Simulation summary

The (11-20) facet of ordered Cd0.5Zn0.5Se0.5S0.5 in No. 156 (CdZnSeS-terminated, with CdZnSeS beneath) was studied in r2SCAN, where its specific surface energy equals 0.38 J/m².

The (101) surface of LaFeGe3 in I4mm (ending in half a plane of La over Ge) was studied in r2SCAN, where its vacuum work function equals 2.89 eV.

Within r²SCAN+rVV10, CuGeO3 (copper germanate) in No. 12 is found to have a cell volume per atom of 11.2 Å3/atom. Experimentally, CuGeO3 (Pmma) has a volume of 11.98 Å³/atom (diffraction).

The (001) facet of TiMoCu intermetallic in No. 129 (Cu-terminated, with Cu beneath and, on the other side, Ti-terminated, with Mo beneath) was studied in r2SCAN, where its surface energy averaged over both terminations equals 2.17 J/m² and its azimuthally averaged mean surface stress (tensile > 0) equals 1.4 N/m.

A randomly mixed alloy of W0.25Nb0.75 in No. 229 was studied in r2SCAN, where its ΔE_mix equals -15.5 meV per atom, its Ω (regular solution model) equals -0.082 eV per shared site, its ρ equals 11.04 g/cm^3 and its volume expansion relative to Vegard's rule equals -0.5 %.

The (114) facet of Mn3Co intermetallic in No. 139 (Mn3Co-terminated, with Mn3Co beneath) was studied in r2SCAN, where its sphere-integrated magnetisation of the outermost manganese atoms equals 3.75 μB and its sphere-integrated magnetisation of the outermost cobalt atoms equals 1.73 μB.

Within r2SCAN, a randomly mixed alloy of Lu2Ru0.25Sn1.75O7 in No. 227 is found to have an average magnitude of the local Ru spin moment (atomic spheres) of 1.24 μB.

Within r2SCAN, the (001) facet of La2MgIn8 intermetallic in No. 123 (terminated by 2 In, with LaIn beneath) is found to have a vacuum work function of 4.04 eV.

Within r²SCAN+rVV10 with HSE06 band edges, Br vacancy in Rb3Sb2Br9 in P21/c (site 4e at 0.18 0.7 0.61) is found to have a (1+/0) CTL above the VBM of 1.37 eV, a (1+/0) CTL below the CBM of 1.39 eV, a (0/1-) CTL above the VBM of 2.04 eV and a (0/1-) CTL below the CBM of 0.71 eV.

As_{Ge} in Sr2GeO4 (strontium orthogermanate) in No. 70 was studied in r²SCAN with HSE06 band edges, where its (1+/1-) CTL above the VBM equals 4.18 eV and its (1+/1-) CTL below the CBM equals 1.06 eV.

V_{H} in C17H17ClN2O3 in No. 2 (on the 2i (0.14, 0.57, 0.31) site) was studied in HSE06, where its (1+/0) CTL above the VBM equals 0.46 eV and its (1+/0) CTL below the CBM equals 3.02 eV.

The (100) facet of Ca3Zn2Al4 intermetallic in No. 12 (Zn-terminated, with Al beneath) was studied in r2SCAN, where its vacuum work function equals 3.68 eV.

The (0001) facet of CuGePS in No. 160 (Cu-terminated, with S beneath) was studied in r2SCAN, where its vacuum work function equals 3.64 eV.

O_{i} in lanthanum gallium oxide La3GaO6 in No. 36 was studied in r²SCAN with HSE06 band edges (remark: further charges may be stable), where its unpaired electron number in the q = +2 state equals 0.00, its unpaired electron number in the q = +1 state equals 1, its unpaired electron number in the q = 0 state equals 0.00 and its unpaired electron number in the q = -2 state equals 0.00.

Within r²SCAN with HSE06 band edges, V_{Ba} in Ba3IrC3N3 in No. 176 (optimal growth conditions for forming the defect) (remark: further charges may be stable) is found to have a formation energy at the VBM for charge state -2 of 2.76 eV.

V_{Ta} in silver copper tantalum selenide AgCu2TaSe4 in No. 111 was studied in DD-RSH-CAM (remark: further charges may be stable), where its (0/2-) CTL above the VBM equals 1.61 eV, its (0/2-) CTL below the CBM equals 1.20 eV, its (2-/3-) CTL above the VBM equals 2.22 eV and its (2-/3-) CTL below the CBM equals 0.59 eV.